DFT results

## ScInN2 (space group P-4m2)
PET-OMat-S (machine-learned potential) results
volume: 15.4 Å³/atom

## GaAl2N3 (space group I4/mmm), [100] axis strained by +3%, remaining dimensions unchanged
DFT-PBE results
remark: doubtful
hole mass (harmonic mean over directions): 0.551 m_e

## Ta2Be (space group I4/mcm)
PET-OMAD-S (machine-learned potential) results
remark: without LO-TO splitting
highest zone-center phonon: 566 cm-1

## A-type lanthanum sesquioxide, (0001) in-plane biaxial strain of +2.4%
DFT-PBEsol results
volume: 16.2 Å³/atom
expt.: unstrained La2O3 (Ia-3): volume 18.62 Å³/atom (diffraction)

## CaGa (space group Cmcm)
DFT-r2SCAN results
volume: 26.0 Å³/atom

## A15 Mo3Ge
DFT-PBEsol results
density of states within about 0.4 eV of the Fermi level: 0.505 states/eV per atom
shear modulus (Hill average): 128.0 GPa
Young's modulus (Hill average): 329.4 GPa
elastic constant C11: 470.0 GPa
elastic constant C12: 152.0 GPa
elastic constant C44: 110.6 GPa

## CaMg2Bi2 (space group P-3m1), P = 4 GPa
PET-OMAD-S (machine-learned potential) results
remark: without LO-TO splitting
highest zone-center phonon: 253 cm-1

## Na8S3O (space group Pm-3m)
DFT-PBE results
remark: doubtful
hole mass (harmonic mean over directions): 1.226 m_e

## In2AlP2As (space group I-4m2)
LAK results
remark: doubtful: it includes the strain energy of another functional's geometry
formation energy: -0.51 eV/atom

## Pb2SnS3 (space group I4/mmm)
DFT-PBEsol results
lowest optical phonon at the zone centre (negative if imaginary): -45.37 cm⁻¹

## rhodium diselenide (space group P42/mnm)
DFT-r2SCAN results
volume: 20.7 Å³/atom
expt.: RhSe2 (Pa-3): volume 17.84 Å³/atom (diffraction)

## K2S (space group Fm-3m), at 8 GPa
HSE06@PBE results
theoretical smallest direct gap: 4.460 eV